formula & space group & case & theory & remark & result & measured \\
\hline
KCdCO$_3$F & P-6m2 & - & GW (G0W0@PBE) & - & calculated smallest valence-to-conduction band gap at the same k-point 4.146 eV & optical gap 5.46 eV (powder, UV-vis diffuse reflectance) \\
ordered Hf$_{0.25}$Zr$_{0.75}$O$_2$ & I-42m & +0.75% biaxial strain in the (100) plane & HSE06 & - & calculated E$_{gap}$ 5.68 eV & - \\
Sn$_3$Se$_2$Te & P-3m1 & started as P3m1 & SOGGA & doubtful: it includes the strain energy of another functional's geometry & relative total energy (P-3m1 phase taken as zero) -0.06 meV per atom & - \\
perovskite-type Mn4C & Pm-3m & +3.6% uniaxial strain along [001] & r2SCAN & doubtful & average volume per atom 12.5 A^3/atom & - \\